Calculated properties

Compound; Symmetry; System; Method; Result; experimental value
orthorhombic GeTi3O8; C222; -; HSE06; theoretical energy gap 4.00 eV; -
trigonal SnTiS4; P3m1; in the SnGeS4 lattice; PBE; CBM effective mass 0.86 m_0; -
TaVSe5; I4mm; at 4 GPa; PBEsol; "lattice parameter a 6.601 Å; unit-cell edge length c 10.52 Å; theoretical density 4.540 g/cm³; average nearest-neighbour interatomic distance 2.278 Å; minimum first-shell distance around Ta 2.305 Å; longest Ta–X distance (X = first-shell neighbor) 2.417 Å"; -
NaHF2; R-3m; -; GW (G0W0 from PBE); theoretical energy gap 11.34 eV; -
KBiHf2O6; P4/mmm; -; r²SCAN; CBM effective mass 0.47 m_0; -
trigonal TiSn3Se8; P-3m1; +2% strain applied along the [1-100] axis; PBE+D3(BJ); "E_strain 2.777 meV per atom; tension-positive uniaxial stress 1.826 GPa"; -
HfTi3O8; Cm; -1.2% biaxial strain in the (010) plane; SevenNet-l3i5+D3(BJ) (machine-learned potential); "E_strain 3.631 meV per atom; average in-plane normal stress (+ tensile, − compressive) -3.894 GPa"; -
AgReO4; I41/a; -; r²SCAN; V/N 13.9 Å^3/atom; volume 14.18 Å³/atom (297 K, diffraction)
monoclinic CSi7; Cm; -; PBEsol; formation energy 0.20 eV atom⁻¹; -
rock-salt SrO; -; -; HSE06@PBE; theoretical smallest direct gap 5.057 eV; smallest direct gap 5.79 eV (at X, at an unstated temperature, by optical measurements, on a single crystal)
hexagonal HfZrN2; P-6m2; -; PBE; formation energy -1.72 eV atom⁻¹; -
tetragonal In2AsN; P-4m2; (001)-plane biaxial strain: -3%, cell clamped out of plane; r²SCAN; average in-plane normal stress (+ tensile, − compressive) -6.545 GPa; -